Simulation summary

Within PBEsol, DyBi₂O₄Br in P4/mmm is found to have a calculated energy band gap of 0.00 eV.

HfTiZr2S8 in C222 (+3% biaxial strain in the (100) plane) was studied in GFN1-xTB (tight binding), where its calculated energy band gap equals 0.56 eV.

ABW-type CsAlSiO₄ (+3.6% shear strain between [010] and [001]) was studied in HSE06, where its calculated energy band gap equals 6.44 eV.

GaN (gallium nitride) in P6₃/mmc was studied in PBE, where its calculated energy band gap equals 1.10 eV. In experiments on GaN (wurtzite, P63mc), the band gap is 3.39 eV (298 K).

NaLuS₂ (sodium lutetium sulfide) in R3̄m (+3% uniaxial strain along [1-100]) was studied in HSE06@PBE, where its calculated energy band gap equals 3.38 eV.

TiSiC₂ in R3m was studied in GW (G0W0 from PBE), where its calculated energy band gap equals 1.78 eV.

Within r2SCAN, InGaO₃ in Cm is found to have a calculated energy band gap of 1.85 eV. As measured, InGaO3 (β-Ga2O3 type, C2/m) has a band gap of 3.3 eV (approximate).

fluorite-type MgF2 in Fm-3m was studied in GW (G0W0 from PBE), where its calculated energy band gap equals 10.23 eV. When MgF2 (P42/mnm) is measured, the optical gap is 11.8 eV (single crystal, approximate one-photon absorption edge).

ordered Ga₀.₅Al₀.₅N in P3m1 (+4.5% shear strain between [11-20] and [1-100]) was studied in PBE0@PBE, where its calculated energy band gap equals 4.89 eV.

Within r2SCAN+rVV10, Sc2InAl2N5 in Immm (-3% uniaxial strain along [100]) is found to have a calculated energy band gap of 1.60 eV.

Within PBEsol, ordered BaTi₀.₅Zr₀.₅O₃ in P4/mmm is found to have a calculated energy band gap of 1.80 eV. In experiments on BaTi0.5Zr0.5O3 (alloy, Pm-3m), the band gap is 3.3 eV (diffuse reflectance).

Within HSE06@PBE, PbZrO₃ (PZO) in P4mm is found to have a calculated energy band gap of 3.16 eV.

Within PBE, ordered MgS₀.₅Se₀.₅ in R3m is found to have a calculated energy band gap of 2.64 eV.

TiGeO4 in Cmmm was studied in PW91, where its calculated energy band gap equals 1.20 eV.

Al5GaAs4Sb2 in P1 (+2% biaxial strain in the (100) plane, other dimensions held) was studied in PBE, where its calculated energy band gap equals 0.68 eV.

Within HSE06, CdHgSeTe in Pmm2 is found to have a calculated energy band gap of 0.21 eV.

Within r2SCAN, PtBi₂ (platinum dibismuthide) in P31m (-3% biaxial strain in the (0001) plane) is found to have a calculated energy band gap of 0.00 eV. Experimentally, unstrained PtBi2 (trigonal layered, P31m) has a band gap of 0 eV (metallic, no gap).

Within LDA, NbPBr in P6̄m2 (-1% biaxial strain in the (0001) plane) is found to have a calculated energy band gap of 0.00 eV.

Within PBE, Sr₂TiTaO₆ in P4/mmm (-3% uniaxial strain along [100]) is found to have a calculated energy band gap of 0.00 eV.

LiHS (lithium hydrosulfide) in Ama2 (+6.75% shear strain between [001] and [010]) was studied in HSE06, where its calculated energy band gap equals 4.64 eV.

Within PBE+rVV10L, ordered Hg₂Sn₀.₅Ge₀.₅Se₄ in C2 (+1.2% uniaxial strain along [010]) is found to have a calculated energy band gap of 0.28 eV.

Si₄C₃Ge in Amm2 (+0.8% uniaxial strain along [010]) was studied in optB88-vdW, where its calculated energy band gap equals 0.00 eV.

Within r2SCAN, In₂AlN₃ in I4̄m2 is found to have a calculated energy band gap of 0.87 eV.

Within PBE0@PBE, ordered MoSSe₀.₂₅Te₀.₇₅ in Pm (+1% biaxial strain in the (001) plane) is found to have a calculated energy band gap of 1.79 eV.

YInSi2O7 in C2 was studied in WC, where its calculated energy band gap equals 3.62 eV.

Within optB86b-vdW, ordered PdTe₀.₅Se₁.₅ in Pc (-4.5% biaxial strain in the (001) plane) is found to have a calculated energy band gap of 0.00 eV.

Within PBE, HTaO₃ in R3̄ is found to have a calculated energy band gap of 2.77 eV. In experiments on HTaO3 (phase not stated), the optical gap is 4.7 eV (powder, described as N-doped, UV-vis diffuse reflectance).

Within HSE06@PBE, MgZnO2 in R3m is found to have a calculated energy band gap of 3.46 eV. In experiments on Mg0.5Zn0.5O (alloy), the band gap is 4.5 eV (film, metastable solid solution).

Within PBEsol, ordered Mg₀.₅Zn₀.₅SiSb₂ in I4̄ is found to have a calculated energy band gap of 0.46 eV.

Within HSE06@PBE, cubic ZrO2 in Fm-3m is found to have a calculated energy band gap of 5.33 eV. Measurements on it find a band gap of 5.8 eV (cubic fluorite, indirect).

Within PBE, Mn₂CoNi in Pmmm (at 8 GPa) is found to have a calculated energy band gap of 0.00 eV.

MnSb₂Se₄ in C2/m (spins ferromagnetic) was studied in HSE03, where its calculated energy band gap equals 0.95 eV. Measurements on MnSb2Se4 (C2/m) find a band gap of 0.31 eV (powder, infrared diffuse reflectance).